First-principles data

r²SCAN gives BaAuZn2 (R3m) (on the lattice of BaCuZn2) an in-plane ρλ product of 10.47 10⁻¹⁶ Ω m² and a (ρλ)_c of 37.84 10⁻¹⁶ Ω m².
PET-OMAD-S (machine-learned potential) predicts that K2S (Fm-3m) has a polycrystalline longitudinal sound velocity of 4.248 km s⁻¹, a polycrystalline shear wave velocity of 2.394 km s⁻¹ and an elastic Debye temperature θ_D of 247.5 K.
PET-OMat-S+D3(BJ) (machine-learned potential) predicts that rhombohedral ScAs3Se6 (R3m) has a G_H of 22.52 GPa, a Hill-averaged Young's modulus of 55.92 GPa, a C11 of 87.15 GPa, a C12 of 27.25 GPa, a C13 of 17.85 GPa and a C33 of 44.54 GPa.
r²SCAN gives hexagonal ScHfN2 (P63/mmc) a bulk resistivity at room temperature of 19.9 micro-ohm cm.
vdW-DF3-opt2 gives tetragonal YCuIn5 (P4/mmm) a density of electronic states g(E) within roughly 0.2 eV on either side of the Fermi level of 0.452 states/eV per atom.
PET-MAD-S 1.6+D3(BJ) (machine-learned potential) predicts that CsRbSbF5 (Amm2) (-0.8% biaxial strain in the (100) plane) has a mean atomic volume of 19.5 Å³/atom.
HSE12s gives hexagonal mercury(II) oxide (+4.5% biaxial (11-20) strain at constant perpendicular cell length) a calculated band-gap energy of 2.94 eV. Measurements on unstrained HgO (Pnma) find a band gap of 2.2 eV.
PET-MAD-S 1.6 (machine-learned potential) predicts that 8H-silicon carbide (P63mc) (at p = 2 GPa) has a mean atomic volume of 10.3 Å³/atom. When SiC (8-layer polytype, P63mc) at ambient pressure is measured, the volume is 10.34 Å³/atom (diffraction).